compound & space group & theory & result & experimental value \\
\hline
double perovskite lanthanum cobalt manganite & P2₁/c & r2SCAN+U & magnetisation 0.59 T & saturation moment per atom 0.568 μB (powder, 5 K, vibrating-sample magnetometry at 5 T) \\
Rb2Mg3HgF12 & R-3m & DFT (r2SCAN) & magnetisation 0.083 T & - \\
KEuCu2Te4 & P4mm & r2SCAN+rVV10 & magnetisation 0.37 T; spin polarisation at Fermi level 80 % & - \\
FeZnSr₂O₆ & Fm3̄m & r2SCAN+U & magnetisation 0.40 T; spin polarisation at Fermi level -94 % & - \\
nickel antimonate (NiSb₂O₆) & P321 & r2SCAN+U & magnetisation 0.080 T & - \\
Pt₂KF₁₁ & Ibam & DFT (r2SCAN) & magnetisation 0.097 T & - \\
RhLi₂K₃F₉ & P3̄m1 & DFT (r2SCAN) & magnetisation 0.058 T & - \\
MnZn₂AgS₄ & I4̄2m & DFT (r2SCAN) & magnetisation 0.28 T; spin polarisation at Fermi level 100 % & - \\
CrAgCaCl₆ & P3̄1c & r2SCAN+U & magnetisation 0.16 T & - \\
CuCeFr₂Cl₆ & Fm3̄m & r2SCAN+U & magnetisation 0.039 T & - \\
GaFe₂Si & Pm3̄m & DFT (r2SCAN) & magnetisation 0.073 T; spin polarisation at Fermi level -56 % & - \\
Zn₂Eu₂As₃ & C2/m & DFT (r2SCAN) & magnetisation 1.02 T; spin polarisation at Fermi level 53 % & - \\
UPaLi₂N₄ & I4̄m2 & DFT (r2SCAN) & magnetisation 0.11 T & - \\
Pu₃CaK₄O₈ & R3̄m & DFT (r2SCAN) & magnetisation 0.60 T; spin polarisation at Fermi level 100 % & - \\
GaIn₂Ti₉ & P4/mmm & DFT (r2SCAN) & magnetisation 0.72 T; spin polarisation at Fermi level 19 % & - \\
Pd₃Na₄KF₁₂ & Im3̄ & DFT (r2SCAN) & magnetisation 0.043 T; spin polarisation at Fermi level -100 % & - \\